compound  symmetry  system  method  calculated band gap [eV]  measured
tetragonal AlInP$_{2}$  #122  (001) plane strained biaxially by +3%, remaining dimensions unchanged  MS-PBEl  1.76  Al0.5In0.5P (alloy, F-43m): smallest direct gap 2.69 eV (film, 5 K)
orthorhombic SnIn$_{2}$ZnN$_{4}$  #25  -  r²SCAN  0.00  -
rock-salt PbTe  Fm-3m  +1.2% uniaxial strain along [111]  DD-RSH-CAM  0.94  unstrained PbTe (rock-salt, Fm-3m): band gap 0.3 eV
TaNiCo3Cu  R3m  -  PBEsol+DMFT  0.00  -
δ-Al3Ni2  P-3m1  -3% uniaxial strain along [11-20]  r²SCAN  0.00  -
tetragonal Pb$_{2}$CsF$_{5}$  #139  -  r²SCAN  4.17  -
tetragonal Ba$_{4}$Se$_{3}$Te  #139  -0.5% axial strain in the [110] direction  HSE  2.63  -
monoclinic Cu$_{3}$LiO$_{2}$  #3  -  MGGAC  1.36  -
cubic AlCu$_{2}$Ti  #216  -  r²SCAN  0.00  -
Mg2CdZnSe4  R3m  -  HSE  2.29  -
Pt2Mo-type Ni$_{2}$Mo  #71  (001) biaxial strain, ε = -1.5%  r2SCAN+rVV10  0.00  -
Sr4Pd4SbAs3  Imm2  -  HSE  0.00  -
monoclinic Rb$_{2}$I$_{2}$BrCl  #8  -  HSE  3.05  -
monoclinic AlCu  #10  -  rev-vdW-DF2  0.00  AlCu (body-centered orthorhombic): band gap 0 eV (metallic, no gap)
monoclinic InTl$_{3}$Ba$_{4}$As$_{4}$  #8  -  rev-vdW-DF2  0.88  -
NiCuIn4  P4/mmm  on the lattice of NiAgIn4  LAK  0.00  -